Task: estimate the vdW-DF-C09 result for TiBi (P213).
Answer: N(E) within ~0.4 eV of EF 0.735 states/eV per atom

Q: What does LDA give for Cu4TlIn3Te8 (C2) (remark: doubtful: it includes the strain energy of another functional's geometry)?
A: The energy of mixing ΔE_mix (reference states: CuInTe₂ and CuTlTe₂, both in space group I-42d) is 0.643 meV per atom.

Q: What does MEAM (force field) give for Fe4 Pd5(100) surface (I4/mmm) (8.0 Å film)?
A: The surface energy γ is 2.14 J/m2.

Q: What does HSE12s give for gadolinium substituting for bismuth (GdBi) in Bi2 O2 Te1 (I4/mmm) (1 in 10)?
A: The N(E) within ~0.4 eV of EF is 0.013 states/eV per atom, the cell spin magnetic moment is 7 μ_B and the largest atomic spin magnetic moment is 6.972 μ_B.

Task: estimate the GGA-PBEsol result for calcium substituting for tantalum (CaTa) in Pd1 Ta1 (P4/nmm) (1 in 16).
Answer: N(E) within ~0.4 eV of EF 0.502 states/eV per atom

Task: estimate the HSE result for neutral bismuth on the lanthanum site (BiLa) in Bi1 La1 O3 (R-3) (30-atom cell, from the pure elements).
Answer: energy of formation 6.38 eV

Q: What does LDA give for Al1 Ca2 Si1 (Amm2)?
A: The volume is 24.6 Å³/atom.

Q: What does HSE give for the (110) surface of Fe4Pt5Ni (P4/mmm) (7.6 Å film)?
A: The N(E) within ~0.2 eV of EF is 0.322 states/eV per atom and the near-EF spin polarization is -29.30 %.

Q: What does GGA-PBEsol give for Ba1 Co1 Si1 (P4/nmm) (remark: doubtful)?
A: The magnetic moment is 0.06 μ_B/atom.

Task: estimate the MACE-MPA-0 (machine-learned potential) result for ordered Cs₀.₅Rb₀.₅Ag₃TeS (Cm).
Answer: transverse wave speed cT in a polycrystalline solid 1.167 km/s and θD from elastic constants 117.8 K

Task: estimate the HSE result for sulfur substituting for arsenic (SAs) in Al6 As1 P5 (C222) (1 in 6).
Answer: computed widest gap in the density of states around EF 2.069 eV and computed occupied-unoccupied gap 0.000 eV

Task: estimate the r2SCAN+D3(BJ)+SOC result for the (101) surface of MoPt5Cu4 (P4/mmm) (5.4 Å film).
Answer: N(E) within ~0.2 eV of EF 0.853 states/eV per atom

Task: estimate the BLYP result for Ge2 Sc1 Y1(010) surface (Pmc2₁) (5.6 Å film).
Answer: work function 3.06 eV

Task: estimate the r2SCAN+rVV10 result for Ag1 Al3 Ni2 (P4/mmm).
Answer: N(E) within ~0.2 eV of EF 0.305 states/eV per atom

Measurements on UMnO4 (Imma) find a = 6.645, b = 6.983, c = 6.749 Å (on the paper's own axes).
Task: estimate the GGA-PBEsol result for UMnO4 (Imma).
Answer: lattice constant a 6.591 angstrom, b-axis lattice constant 6.882 angstrom and cell length c 6.483 angstrom

Q: What does rVV10 give for P substituting for S (site 2 of 6) in ScAs3S6 (P21/m) (1 in 24)?
A: The ΔE_sub is 1.45 eV.